MACE-MPA-0 (machine-learned potential) predicts that NaSrInF6 (P312) (under an applied pressure of 10 GPa) has a volume per atom of 14.1 A^3/atom. r²SCAN predicts that Hg2Zn3SSe4 (R3m) has a volume per atom of 24.6 A^3/atom. HSE06 gives YNi2GeP (I4mm) a volume per atom of 14.8 A^3/atom. EAM (force field) predicts that A15 Mo3Al (Pm-3n) has a volume per atom of 16.5 A^3/atom. r²SCAN predicts that Nb2VMo (Fm-3m) has a volume per atom of 16.2 A^3/atom. PET-OMAD-S (machine-learned potential) predicts that GaAl2P3 (Immm) has a volume per atom of 16.1 A^3/atom. LAK gives LaScAsTe (R3m) a volume per atom of 28.4 A^3/atom. PBEsol predicts that ScAlPAs (Cm) has a volume per atom of 24.0 A^3/atom. LDA predicts that Ru2PtAg (Pmmm) has a volume per atom of 14.2 A^3/atom. r²SCAN gives Cd3ZnTe4 (Amm2) ([100] axis strained uniaxially by -3%) a volume per atom of 33.1 A^3/atom. BEEF-vdW predicts that YScNb2Ge2 (P4mm) has a volume per atom of 20.3 A^3/atom. rMS-RPBEl predicts that L12 Fe3Ga has a volume per atom of 12.0 A^3/atom. In experiments on Fe3Ga (Pm-3m), the volume is 12.67 Å³/atom (diffraction). PET-MAD-S 1.6 (machine-learned potential) predicts that MgLaPtAu (R3m) has a volume per atom of 22.3 A^3/atom. HSE06 gives La3ZnIn2 (P4/mmm) (+0.75% biaxial strain parallel to (001)) a volume per atom of 29.9 A^3/atom. PET-OMat-S (machine-learned potential) gives Ga5P4Sb (I-4m2) a volume per atom of 22.5 A^3/atom. PBEsol gives SnGe4 (Imma) (+2.4% biaxial strain parallel to (100)) a volume per atom of 25.9 A^3/atom. HSE06 predicts that InAl4As2P3 (R3m) has a volume per atom of 22.5 A^3/atom. MACE-MPA-0 (machine-learned potential) predicts that Ba2Zn3 (R-3m) has a volume per atom of 34.3 A^3/atom. PET-OMAD-S (machine-learned potential) gives TiW (Pmm2) a volume per atom of 15.9 A^3/atom. r²SCAN+D4 predicts that In2Al5P3As4 (R3m) has a volume per atom of 23.1 A^3/atom. SOGGA11 predicts that δ′-Ti2N has a volume per atom of 12.9 A^3/atom. Experimentally, it has a volume of 12.58 Å³/atom (diffraction). r²SCAN+SOC predicts that AgHg2LuSe2S2 (Cm) has a volume per atom of 27.2 A^3/atom. PBEsol predicts that PNO (P32) has a volume per atom of 11.3 A^3/atom. PET-OMat-S (machine-learned potential) gives Ta3Pd (Cmmm) a volume per atom of 17.4 A^3/atom.